Crystal; Space group; System; Method; Remark; Result; experiment
MgHgW2O8; P2; -; PET-OMat-S (machine-learned potential); -; "G_H 40.37 GPa; Young's modulus (Voigt–Reuss–Hill average) 108.5 GPa; ν_H 0.344; longitudinal wave speed c_L in a polycrystal 4.650 km/s; transverse sound velocity v_t of the polycrystalline aggregate 2.268 km/s; Debye temperature from elastic constants 325.1 K"; -
VFe2Al; Fm-3m; -; MACE-MPA-0 (machine-learned potential); -; "G_H 129.1 GPa; Young's modulus (Voigt–Reuss–Hill average) 324.0 GPa; single-crystal elastic constant C11 363.2 GPa; single-crystal elastic constant C12 148.6 GPa; single-crystal elastic constant C44 146.1 GPa; ν_H 0.255"; -
In2TeSe; P3m1; -; MACE-MPA-0+D3(BJ) (machine-learned potential); -; "G_H 11.20 GPa; Young's modulus (Voigt–Reuss–Hill average) 28.80 GPa; single-crystal elastic constant C11 49.31 GPa; single-crystal elastic constant C12 18.92 GPa; single-crystal elastic constant C13 10.36 GPa; single-crystal elastic constant C33 31.54 GPa"; -
Li₃P; Fm-3m; -; DFT-PBEsol; -; "G_H 38.68 GPa; Young's modulus (Voigt–Reuss–Hill average) 90.59 GPa; single-crystal elastic constant C11 68.84 GPa; single-crystal elastic constant C12 34.43 GPa; single-crystal elastic constant C44 65.94 GPa"; -
InGaAsSb; Pmm2; -; MACE-MPA-0 (machine-learned potential); -; "G_H 21.85 GPa; Young's modulus (Voigt–Reuss–Hill average) 56.79 GPa"; -
Sc₅FeN₆; P-3m1; -; PET-OMat-S (machine-learned potential); -; "G_H 142.9 GPa; Young's modulus (Voigt–Reuss–Hill average) 344.7 GPa; single-crystal elastic constant C11 388.5 GPa; single-crystal elastic constant C12 113.0 GPa; single-crystal elastic constant C13 88.66 GPa; single-crystal elastic constant C33 401.8 GPa"; -
CrN; I4/mmm; -; DFT-PBEsol; -; "G_H 143.5 GPa; Young's modulus (Voigt–Reuss–Hill average) 366.9 GPa; maximum local spin moment 2.132 Bohr magnetons; ν_H 0.278; longitudinal wave speed c_L in a polycrystal 8.482 km/s; transverse sound velocity v_t of the polycrystalline aggregate 4.702 km/s"; "CrN (B1-NaCl, Fm-3m): Young's modulus = 400 GPa; CrN (Fm-3m): Poisson's ratio = 0.22 (film); CrN (NaCl type): ordered moment = 2.4 μB (for Cr, low temperature, neutron diffraction)"
NbTiSi4; F222; -; PET-OMat-S (machine-learned potential); -; "G_H 116.3 GPa; Young's modulus (Voigt–Reuss–Hill average) 279.7 GPa"; -
B₂NP; P3m1; -; DFT-PBEsol; -; "G_H 191.0 GPa; Young's modulus (Voigt–Reuss–Hill average) 445.7 GPa; single-crystal elastic constant C11 461.9 GPa; single-crystal elastic constant C12 92.58 GPa; single-crystal elastic constant C13 62.85 GPa; single-crystal elastic constant C33 664.3 GPa"; -
Ca3CSe; Pm-3m; -; DFT-PBEsol; doubtful; "G_H 40.73 GPa; Young's modulus (Voigt–Reuss–Hill average) 96.18 GPa; single-crystal elastic constant C11 122.2 GPa; single-crystal elastic constant C12 14.20 GPa; single-crystal elastic constant C44 33.68 GPa; ν_H 0.181"; -
CdZnSi2O6; C2/c; -; SevenNet-0 (machine-learned potential); -; "G_H 39.96 GPa; Young's modulus (Voigt–Reuss–Hill average) 102.8 GPa; ν_H 0.286; longitudinal wave speed c_L in a polycrystal 5.363 km/s; transverse sound velocity v_t of the polycrystalline aggregate 2.937 km/s; Debye temperature from elastic constants 427.9 K"; -
zinc-blende Si₀.₅Ge₀.₅; -; -; DFT-PBE; -; "G_H 53.22 GPa; Young's modulus (Voigt–Reuss–Hill average) 127.0 GPa; single-crystal elastic constant C11 123.0 GPa; single-crystal elastic constant C12 41.99 GPa; single-crystal elastic constant C44 63.89 GPa"; -
Sr₂FeTaO₆; P4/mmm; -; SevenNet-l3i5 (machine-learned potential); -; "G_H 87.38 GPa; Young's modulus (Voigt–Reuss–Hill average) 219.7 GPa; ν_H 0.257; longitudinal wave speed c_L in a polycrystal 6.438 km/s; transverse sound velocity v_t of the polycrystalline aggregate 3.681 km/s; Debye temperature from elastic constants 516.8 K"; -
ordered In₀.₅Ga₀.₅P; P-4m2; lattice fixed to that of InGaAs₂; DFT-PBE; doubtful; "G_H 32.17 GPa; Young's modulus (Voigt–Reuss–Hill average) 71.77 GPa; single-crystal elastic constant C11 78.22 GPa; single-crystal elastic constant C12 1.55 GPa; single-crystal elastic constant C13 13.63 GPa; single-crystal elastic constant C33 65.74 GPa"; -
HfVSi₄; Amm2; -; PET-OMAD-S (machine-learned potential); -; "G_H 83.81 GPa; Young's modulus (Voigt–Reuss–Hill average) 210.9 GPa"; -
Pt2Pd2GeSi; Cm; -; PET-MAD-S 1.6 (machine-learned potential); doubtful; "G_H 36.49 GPa; Young's modulus (Voigt–Reuss–Hill average) 102.0 GPa; ν_H 0.397; longitudinal wave speed c_L in a polycrystal 4.170 km/s; transverse sound velocity v_t of the polycrystalline aggregate 1.722 km/s; Debye temperature from elastic constants 231.1 K"; -
ordered Ga₀.₈Al₀.₂N; R3m; -; PET-MAD-S 1.6 (machine-learned potential); -; "G_H 114.8 GPa; Young's modulus (Voigt–Reuss–Hill average) 287.5 GPa; single-crystal elastic constant C11 382.0 GPa; single-crystal elastic constant C12 116.3 GPa; single-crystal elastic constant C13 81.00 GPa; single-crystal elastic constant C33 416.2 GPa"; -
rock-salt ZnTe; Fm-3m; -; PET-MAD-S 1.6 (machine-learned potential); -; "G_H 31.73 GPa; Young's modulus (Voigt–Reuss–Hill average) 79.95 GPa; energy relative to zinc blende 335.2 meV per atom; ν_H 0.260; longitudinal wave speed c_L in a polycrystal 3.791 km/s; transverse sound velocity v_t of the polycrystalline aggregate 2.159 km/s"; "ZnTe (F-43m): shear modulus = 23.5 GPa, Poisson's ratio = 0.31, longitudinal speed of sound = 3.8 km/s (298 K); ZnTe (zincblende, F-43m): Young's modulus = 64 GPa (isotropic polycrystal average)"
In₂GaP₃; P3m1; -; DFT-r2SCAN; -; "G_H 39.51 GPa; Young's modulus (Voigt–Reuss–Hill average) 100.7 GPa; single-crystal elastic constant C11 132.5 GPa; single-crystal elastic constant C12 47.92 GPa; single-crystal elastic constant C13 40.02 GPa"; -
NaBiO₃; R3c; -; MACE-MPA-0 (machine-learned potential); -; "G_H 43.51 GPa; Young's modulus (Voigt–Reuss–Hill average) 111.7 GPa; single-crystal elastic constant C11 153.0 GPa; single-crystal elastic constant C12 63.08 GPa; single-crystal elastic constant C13 59.08 GPa; single-crystal elastic constant C33 114.4 GPa"; -
VNbC₂; P-6m2; -; MACE-MPA-0 (machine-learned potential); -; "G_H 162.5 GPa; Young's modulus (Voigt–Reuss–Hill average) 417.8 GPa; single-crystal elastic constant C11 524.0 GPa; single-crystal elastic constant C12 193.8 GPa; single-crystal elastic constant C13 235.4 GPa; single-crystal elastic constant C33 552.5 GPa"; -
ordered Mg₀.₄Zn₀.₆O; Cm; -; MACE-MPA-0 (machine-learned potential); -; "G_H 44.03 GPa; Young's modulus (Voigt–Reuss–Hill average) 118.1 GPa; ν_H 0.341; longitudinal wave speed c_L in a polycrystal 6.454 km/s; transverse sound velocity v_t of the polycrystalline aggregate 3.170 km/s; Debye temperature from elastic constants 459.0 K"; -
B32 LiGa; -; -; PET-MAD-S 1.6 (machine-learned potential); -; "G_H 38.52 GPa; Young's modulus (Voigt–Reuss–Hill average) 91.34 GPa; single-crystal elastic constant C11 75.13 GPa; single-crystal elastic constant C12 35.10 GPa; single-crystal elastic constant C44 59.59 GPa; ν_H 0.186"; -
ordered Ge₀.₁₂₅Si₀.₈₇₅C; R3m; -; SevenNet-0 (machine-learned potential); -; "G_H 117.0 GPa; Young's modulus (Voigt–Reuss–Hill average) 294.6 GPa; single-crystal elastic constant C11 390.0 GPa; single-crystal elastic constant C12 127.2 GPa; single-crystal elastic constant C13 94.70 GPa; single-crystal elastic constant C33 416.5 GPa"; -
HgMn2SSe2; Imm2; -; MACE-MPA-0 (machine-learned potential); -; "G_H 10.45 GPa; Young's modulus (Voigt–Reuss–Hill average) 28.85 GPa"; -
CdMgSSe; Pmm2; -; DFT-r2SCAN; -; "G_H 17.51 GPa; Young's modulus (Voigt–Reuss–Hill average) 47.48 GPa; ν_H 0.356; longitudinal wave speed c_L in a polycrystal 4.421 km/s; transverse sound velocity v_t of the polycrystalline aggregate 2.091 km/s"; -
Mo₂ZrN₃; P6₃/mmc; -; PET-MAD-S 1.6 (machine-learned potential); -; "G_H 140.6 GPa; Young's modulus (Voigt–Reuss–Hill average) 356.8 GPa; energy relative to the P-3m1 ordering 1.729 meV per atom"; -
BaLi2SnSe4; I-42m; -; PET-OMat-S (machine-learned potential); -; "G_H 14.48 GPa; Young's modulus (Voigt–Reuss–Hill average) 37.43 GPa; ν_H 0.292; longitudinal wave speed c_L in a polycrystal 3.367 km/s; transverse sound velocity v_t of the polycrystalline aggregate 1.824 km/s; Debye temperature from elastic constants 199.7 K"; -
Li2ZnO2; P21/c; -; MACE-MPA-0 (machine-learned potential); -; "G_H 32.85 GPa; Young's modulus (Voigt–Reuss–Hill average) 85.39 GPa; ν_H 0.300; longitudinal wave speed c_L in a polycrystal 5.847 km/s; transverse sound velocity v_t of the polycrystalline aggregate 3.127 km/s; Debye temperature from elastic constants 467.6 K"; -
Sn2Ge2SSe3; R-3m; -; DFT-PBE; -; "G_H 36.11 GPa; Young's modulus (Voigt–Reuss–Hill average) 88.60 GPa; single-crystal elastic constant C11 97.31 GPa; single-crystal elastic constant C12 25.02 GPa; single-crystal elastic constant C13 38.28 GPa; single-crystal elastic constant C33 88.92 GPa"; -
LaLuO₂S; P3m1; -; SevenNet-l3i5 (machine-learned potential); -; "G_H 18.81 GPa; Young's modulus (Voigt–Reuss–Hill average) 49.44 GPa; single-crystal elastic constant C11 114.5 GPa; single-crystal elastic constant C12 64.03 GPa; single-crystal elastic constant C13 20.56 GPa; single-crystal elastic constant C33 39.87 GPa"; -
Cd₄Hg₂SeTe₅; P3m1; -; Stillinger-Weber (force field); -; "G_H 19.09 GPa; Young's modulus (Voigt–Reuss–Hill average) 50.06 GPa; single-crystal elastic constant C11 71.86 GPa; single-crystal elastic constant C12 31.42 GPa; single-crystal elastic constant C13 29.06 GPa; single-crystal elastic constant C33 74.53 GPa"; -